At the r2SCAN level, the (001) surface of ZrVAl (Imma) (ending in half a plane of V over Zr) shows an atom-projected moment m of the V atoms closest to the surface of 1.94 μ_B.

At the r²SCAN+rVV10 level, the (001) facet of AgVP2Se6 (No. 1) (top layer Se, then 2 Se, from the bulk band edges) shows an ionization potential (IP) of 5.53 eV.

According to HSE06, the (001) surface of MgHg2Cd2Se5 (I-4m2) (ending in half a plane of Hg over Se and Cd, from the bulk band edges) has an ionization potential (IP) of 5.81 eV.

At the r²SCAN+rVV10 with HSE06 band edges level, Zn_Ge in Cu2ZnGeTe4 (No. 82) (optimal growth conditions for forming the defect) (remark: further charges may be stable) shows a formation energy at the VBM for charge state 0 of 1.02 eV, a formation energy at the VBM for charge state -1 of 1.08 eV and a formation energy at the VBM for charge state -2 of 1.34 eV.

At the HSE06 level, the (110) surface of Ba5Ir2O10 (C2221) (ending in half a plane of Ba4O2 over O, from the bulk band edges) shows an E_vac − E_CBM of 2.26 eV.

At the r2SCAN level, the (112) facet of tetragonal double perovskite Sr2ZnWO6 (top layer 2 O, then O, from the bulk band edges) shows an E_vac − E_CBM of 3.15 eV.

At the r²SCAN with HSE06 band edges level, S_i in GeS2 (No. 122) (optimal growth conditions for forming the defect) (remark: further charges may be stable) shows a formation energy at the VBM for charge state +3 of 0.65 eV, a formation energy at the VBM for charge state +2 of -0.17 eV, a formation energy at the VBM for charge state +1 of 0.38 eV and a formation energy at the VBM for charge state 0 of 0.97 eV.

At the r²SCAN with HSE06 band edges level, Bi_Ca in calcium bismuth oxide (CaBi2O4) (No. 12) (optimal growth conditions for forming the defect) (remark: further charges may be stable) shows a ΔHf (EF = E_VBM + Eg/2) of -0.27 eV.

At the r²SCAN with HSE06 band edges level, O_i in lithium titanium oxide (Li2Ti6O13) (No. 12) shows a zero-phonon line for electron capture in charge state +1 of 3.04 eV, a dFC (electron capture, initial charge state +1) of 1.72 eV, an average phonon energy ⟨ħω⟩ for electron trapping at a defect of charge +1 of 72 meV, a Huang–Rhys factor (lower bound) for electron capture in the +1 charge state of 23.8, a classical energy barrier to non-radiative electron capture by the defect in charge state +1 of 0.25 eV and a luminescence peak if a centre of charge +1 captures an electron radiatively of 1.32 eV.

According to r²SCAN+rVV10, vulcanite CuTe has a V/N of 22.7 Å³/atom. In experiments on CuTe (Pmmn), the volume is 22.45 Å³/atom (diffraction).

At the r²SCAN+rVV10 level, KNH2 (No. 11) shows an interlayer distance in the bulk crystal of 6.07 Å and a d_min (interlayer, atom to atom) of 2.25 Å.

According to r²SCAN+rVV10, the (100) surface of Cu(IO3)2 (P21/m) (ending in O over I and 4 O) has an outward displacement of the outermost O atoms relative to the slab centre of 0.17 Å.

According to HSE06, a random solid solution of Cu2ZnSi0.375Ge0.625S4 (No. 31) has a calculated SOC-corrected band gap of 2.01 eV and a calculated band gap bowing parameter of 0.43 eV.

At the HSE06 level, Al on Si's site in Sr3Ga3SbSi2O14 (P321) shows a charge-state transition level (1+/0) referenced to the VBM of 0.80 eV, a charge-state transition level (1+/0) under the CBM of 4.71 eV, a charge-state transition level (0/1-) referenced to the VBM of 1.44 eV and a charge-state transition level (0/1-) under the CBM of 4.08 eV.

According to r²SCAN+rVV10 with HSE06 band edges, Cr_Cd in ordered CdTe0.25Se0.75 (No. 25) (Wyck. 2h, x/a = 0.5, y/b = 0.26, z/c = 0.54, allowed chemical potentials that minimize the defect's E_f) has a ΔHf (EF = E_VBM + Eg/2) of 0.90 eV.

According to HSE06, Mn_Al in ordered AlSb0.5As0.5 (No. 115) (remark: further charges may be stable) has a charge-state transition level (0/1-) referenced to the VBM of 0.52 eV and a charge-state transition level (0/1-) under the CBM of 0.86 eV.

At the r2SCAN level, Ru migration by the interstitial mechanism in ZrSiO4 (I41/amd) (zircon-type, charge +1, unpaired electrons: 1) (remark: If the spin changes on the way, to 3 unpaired electrons, the barrier in r2SCAN could be as low as 1.00 eV; If the spin changes on the way, to 3 unpaired electrons, the barrier in HSE06 could be as low as 1.02 eV) shows a barrier to migration along, but not necessarily only along, [0 0 1] of 1.38 eV and an upper-bound estimate of the three-dimensional migration energy barrier of 3.21 eV.

According to r²SCAN with HSE06 band edges, Si_Ga in ordered Ga0.5Al0.5N (No. 26) has a charge-state transition level (1+/0) referenced to the VBM of 4.33 eV and a charge-state transition level (1+/0) under the CBM of 0.04 eV.

According to r²SCAN with HSE06 band edges, Mg_Al in mullite-type Bi2Al4O9 (atomic position 4e: 0, 0, 0.26) (remark: further charges may be stable) has a charge-state transition level (0/1-) referenced to the VBM of 1.16 eV and a charge-state transition level (0/1-) under the CBM of 2.94 eV.

At the r²SCAN with HSE06 band edges level, Al_Ge in tetragonal garnet CaGeO3 (Wyckoff position 8d at (0, 0, 0.5)) (remark: further charges may be stable) shows a zero-phonon line for electron capture in charge state 0 of 3.41 eV, a dFC (electron capture, initial charge state 0) of 1.23 eV, an average phonon energy ⟨ħω⟩ for electron trapping at a defect of charge 0 of 60 meV, a Huang–Rhys factor (lower bound) for electron capture in the 0 charge state of 20.6, a classical energy barrier to non-radiative electron capture by the defect in charge state 0 of 0.96 eV and a luminescence peak if a centre of charge 0 captures an electron radiatively of 2.17 eV.

According to r²SCAN with HSE06 band edges, CaO2 (C2/c) (remark: only lower bounds) has an EC − EF at the n-type dopability limit of 2.72 eV.

At the r2SCAN level, CuMn3(PO4)4 (No. 6) shows a net spin moment of 0.00 μB per atom.

According to HSE06, the Mg_Ga-H_i complex in beta-Ga2O3 (No. 12) has an E_bind (Mg_Ga⁰ + H_i¹⁺ ⇌ (Mg_Ga-H_i)¹⁺, positive if bound) of 0.35 eV and an E_bind (Mg_Ga¹⁻ + H_i¹⁺ ⇌ (Mg_Ga-H_i)⁰, positive if bound) of 0.65 eV.

At the r²SCAN+rVV10 level, the (001) facet of ordered Mg0.25Cd0.5Zn0.25Se (No. 82) (top layer half a plane of CdZn, then 2 Se, from the bulk band edges) shows an E_vac − E_CBM of 4.75 eV.